Simulation summary

Crystal; Space group; Case; experiment; Theory; Remark; Result
tetradymite-type Bi₂SeTe₂; #166; under uniaxial strain of -1.5% in the [11̄00] direction; unstrained Bi2SeTe2 (R-3m): band gap = 0.3 eV; optB88-vdW; -; theoretical lowest direct bandgap 0.278 eV
C12H12S4; P21/c; at 4 GPa; C12H12S4 (P21/c) at ambient pressure: volume = 10.66 Å³/atom (296 K, diffraction); rVV10; -; average volume per atom 9 Å^3/atom
MgIr2Sn2; Pmmn; -; -; SevenNet-l3i5 (machine-learned potential); without LO-TO splitting; highest-frequency Γ mode without LO–TO splitting 273 cm^-1
Hf3ZrSe3Te5; P3m1; at 1 GPa; -; optPBE-vdW; -; N(E) within ~0.4 eV of E_F 0.259 states/eV per atom
Nb₂O₈TiW; #8; -; -; PBEsol+DMFT; -; "largest long-lived d-shell local moment in the paramagnetic state 0.124 Bohr magnetons; largest instantaneous d-electron local moment 1.431 Bohr magnetons; mass enhancement m*/m 1.075"
Cr₂FeGaN; #123; -; -; PBEsol+DMFT; -; theoretical bandgap energy 0.0 eV
C₁₄H₄S₁₂; #4; under uniaxial strain of -1.6% in the [100] direction; -; PET-MAD-S 1.6+D3(BJ) (machine-learned potential); -; "elastic strain energy 0.247 meV/atom; uniaxial tensile stress (negative in compression) -0.354 GPa"
EuFe₅; #191; -; -; DFT (PBEsol); -; net magnetic moment μ 2.6 μ_B/atom
C₁₄H₈CuAs₆O₂; #2; at 3 GPa; -; DFT (r2SCAN); -; N(E) within ~0.4 eV of E_F 0.092 states/eV per atom
PbTi4O9; C2; -; -; optB88-vdW; doubtful: it includes the strain energy of another functional's geometry; E_form -3.0 eV per atom
CdKO₂Rb; #107; +3% biaxial strain in (001), no Poisson relaxation; -; DFT (PBEsol); -; m_e* 0.63 m0
K₄Pt₂SeTe₃; #8; under biaxial strain of +1.6% in the (100) plane; -; GLLB-SC; -; harmonic average of the effective mass of holes over crystal directions 0.515 m0
AgAl₄Ni₂; #166; -; -; SOGGA; -; N(E) within ~0.2 eV of E_F 0.428 states/eV per atom
SnGeSe2; Pmc21; -; -; r²SCAN+rVV10; -; "volumetric mass density 5.727 g cm⁻³; mean nearest-neighbour distance 2.602 angstrom"
MnRu₄Si₃; #139; -; -; PBEsol+DMFT; -; theoretical bandgap energy 0.0 eV
TiV2SSe5; P3m1; -; -; r²SCAN+rVV10; -; net magnetic moment μ 0.2 μ_B/atom
O₆PbPdSe₂; #15; cell parameters taken from BaPdSe₂O₆; -; DFT (PBEsol); -; harmonic average of the effective mass of holes over crystal directions 1.520 m0
CoV; #221; under uniaxial strain of +3% in the [111] direction; -; DFT (PBEsol); -; "N(E) within ~0.2 eV of E_F 1.077 states/eV per atom; mean magnitude of the group velocity on the Fermi surface 2.568 10⁵ m/s; degree of spin polarisation around E_F 66.90 %; largest local spin magnetic moment μ_spin 1.194 Bohr magnetons; MCA energy (positive for easy-axis anisotropy) 0.003 meV/atom; K_u 0.043 MJ/m³"
Cu₂O₃Zn; #65; -; -; DFT (PBEsol); without LO-TO splitting; highest-frequency Γ mode without LO–TO splitting 698 cm^-1
BaCrO₄; #88; under uniaxial strain of -0.5% in the [100] direction; -; TM; -; m_e* 3.45 m0
CoGe₂NiSi₂; #160; at 5 GPa; -; MACE-MPA-0 (machine-learned potential); -; average volume per atom 14 Å^3/atom
AlAu₃PSb; #11; -; -; PET-MAD-S 1.6 (machine-learned potential); -; E_form 0.0 eV per atom
Ba₂O₆SrU; #148; -; -; DFT (PBEsol); -; static dielectric constant κ 24
Zr3VSe8; R-3m; -; -; rVV10; without LO-TO splitting; highest-frequency Γ mode without LO–TO splitting 250 cm^-1